Compound & Space group & System & observed & Theory & Remark & Result \\
\hline
Ag3 P1 Y1 & P4mm, No. 99 & - & - & GGA-PBEsol & - & calculated E_gap 0.00 eV \\
TiRu2RhAl2 & Cmmm & - & - & HSE06 hybrid DFT & - & elastic-constant Debye temperature TD 540.8 K \\
Au1 Mo1 Nb1 Ta1 & F-43m, No. 216 & - & - & GGA-PBEsol & - & average volume per atom 16.9 Å³/atom \\
2H-tungsten(IV) telluride & P63/mmc, No. 194 & -1% uniaxial strain along [0001] & - & r²SCAN+rVV10 & without LO-TO splitting & highest Γ-point phonon frequency 246 cm^-1 \\
Nb1 Rh1 & Pm-3m, No. 221 & - & - & DFT-LDA & - & average DOS within approximately ±0.2 eV of the Fermi level 1.677 states/eV per atom; mean magnitude of the group velocity on the Fermi surface 4.139 10⁵ m/s \\
Ba1 Sn2 Sr3 Te6 & Cm, No. 8 & - & - & HISS & - & calculated E_gap 2.06 eV \\
Al1 C2 In1 Nb4 & P-6m2, No. 187 & - & - & MACE-MPA-0 (machine-learned potential) & - & VRH shear modulus G 84.29 GPa; E_Hill 214.2 GPa; elastic stiffness c11 266.4 GPa; elastic stiffness c12 103.5 GPa; elastic stiffness c13 98.56 GPa; elastic stiffness c33 266.3 GPa \\
Al1 Cu1 Ir1 Ni1 & F-43m, No. 216 & - & - & r2SCAN meta-GGA & - & ΔEf -0.41 eV/atom \\
Fe1 In2 Ru1 Sc2 & Amm2, No. 38 & +3.6% uniaxial strain along [100], other dimensions held & - & N12-SX & - & calculated Eg^dir 0.857 eV \\
L10 NiFe & - & +1% biaxial strain in the (110) plane & unstrained NiFe (P4/mmm): volume = 11.49 Å³/atom (diffraction) & HSE03 & - & average volume per atom 12.1 Å³/atom \\
Al4 As1 In1 Sb4 & R3m, No. 160 & +1.5% uniaxial strain along [11-20], other dimensions held & - & r2SCAN meta-GGA & without LO-TO splitting & highest Γ-point phonon frequency 350 cm^-1 \\
Mg1 Ni1 O2 & I41/amd, No. 141 & - & - & HSE06 hybrid DFT & not the ground state & average volume per atom 9.2 Å³/atom \\